Calculated properties

compound, space group, case, functional, remark, result, measured
AuHgSn8, C222, -, DFT-LDA, doubtful, electronic density of states near the Fermi level (within about 0.2 eV) 0.365 states/eV per atom, -
Ga3P2As, I-4m2, -, MACE-MPA-0 (machine-learned potential), -, cell volume per atom 21.8 A^3/atom, -
BiSbTe3, -, sheet, PET-MAD-S 1.6 (machine-learned potential), -, enthalpy of formation -0.20 eV per atom, -
cubic perovskite SrNbO3, Pm-3m, (001)-plane biaxial strain: -1%, DFT (PBE), -, electronic density of states near the Fermi level (within about 0.2 eV) 0.246 states/eV per atom; strain energy 3.199 meV atom⁻¹; average in-plane stress (tensile positive) -3.770 GPa, -
Ti6CN5, P2/m, (001)-plane biaxial strain: +2.4%, WC, -, electronic density of states near the Fermi level (within about 0.4 eV) 0.393 states/eV per atom, -
MgCd2HgTe4, Pm, uniaxially strained by -1.5% along [010], SevenNet-0+D3(BJ) (machine-learned potential), -, strain energy 0.615 meV atom⁻¹; applied uniaxial stress (σ > 0 for tension) -0.362 GPa, -
InGa3N4, Pm, -, DFT-LDA, -, calculated electronic band gap 0.88 eV, "In0.25Ga0.75N (alloy, wurtzite, P63mc): band gap = 2.71 eV (film, spectroscopic ellipsometry)"
SnGeSi4O12, C2, (001)-plane biaxial strain: -1.6%, MS2, doubtful: it includes the strain energy of another functional's geometry, strain energy 1.812 meV atom⁻¹, -
SnZn3O4, P3m1, -, SevenNet-l3i5 (machine-learned potential), -, cell volume per atom 14.1 A^3/atom, -
PbGe5, C2/m, -, DFT (PBEsol), -, cell volume per atom 25.7 A^3/atom, -
BaCaMg4P4, P2/m, (100)-plane biaxial strain: +3%, GLLB-SC, -, electron effective mass m* 0.40 m_0, -
PbGeSiO6, P2, -, r2SCAN meta-GGA, -, hole effective mass (harmonic mean over directions) 2.910 m_0, -
RuCoIr2Si8, P2/m, uniaxially strained by -3% along [010], vdW-DF-cx, -, electronic density of states near the Fermi level (within about 0.4 eV) 0.421 states/eV per atom, -
InGaN2, P3m1, (11-20)-plane biaxial strain: +3%, GFN1-xTB (tight binding), -, strain energy 13.14 meV atom⁻¹; average in-plane stress (tensile positive) 4.580 GPa, -
GeSi4, C2/m, -, GFN1-xTB (tight binding), -, cell volume per atom 22.4 A^3/atom, -
MgZnSe2, R3m, +1% uniaxial strain along [11-20], DFT (PBEsol), -, a 4.079 Å; c 20.09 Å; density 4.232 g cm⁻³; mean nearest-neighbor separation 2.472 Å; smallest first-neighbour distance of selenium 2.439 Å; largest Se–ligand distance in the first coordination shell 2.578 Å, -